SevenNet-0 (machine-learned potential) gives ordered Hf0.5Zr0.5Si in Pmc21 a volume of 17.5 Å³ per atom.
PET-OMAD-S+D3(BJ) (machine-learned potential) predicts that BiSbSeTe2 in R3m has a volume of 28.9 Å³ per atom.
GGA-PBE predicts that InGaZnO4 in R3m has a volume of 12.1 Å³ per atom.
When BiI3 (R-3) is measured, the volume is 42.23 Å³/atom (diffraction). PET-OMAD-S+D3(BJ) (machine-learned potential) gives rhombohedral bismuth iodide a volume of 37.7 Å³ per atom.
PET-OMAD-S (machine-learned potential) predicts that PbSi3C3Sn in Pm has a volume of 15.6 Å³ per atom.
In the lab, LaAlO3 (Pm-3m) shows a volume of 11.11 Å³/atom (diffraction). SevenNet-0 (machine-learned potential) gives LaAlO3 (LAO) in I4/mcm a volume of 11.1 Å³ per atom.
PET-OMAD-S (machine-learned potential) gives Be2Pb2AsP3 in R3m a volume of 21.2 Å³ per atom.
r²SCAN predicts that ThWB4 in Cmmm has a volume of 11.4 Å³ per atom.
MACE-MPA-0 (machine-learned potential) predicts that ordered Sn0.5Si0.5O2 in C2221 has a volume of 17.9 Å³ per atom.
PET-OMat-S (machine-learned potential) predicts that LaNi4Al in P-6m2 has a volume of 14.9 Å³ per atom.
GGA-PBE predicts that Sc2CSe in R-3m has a volume of 16.3 Å³ per atom.
GGA-PBE gives WMoGeSi3 in P4mm a volume of 14.1 Å³ per atom.
Measurements on SiC (R3m) find a volume of 10.33 Å³/atom (diffraction). GGA-PBEsol predicts that SiC (silicon carbide) in Pmma has a volume of 10.6 Å³ per atom.
When Cu2Sb (P4/nmm) is measured, the volume is 16.28 Å³/atom (diffraction). PET-OMAD-S (machine-learned potential) gives Cu2Sb in P4/nmm a volume of 15.8 Å³ per atom.
GGA-PBEsol gives In4Bi3P in I4mm a volume of 27.6 Å³ per atom.
Stillinger-Weber (force field) gives CdZn2S2Se in I-4m2 a volume of 22.6 Å³ per atom.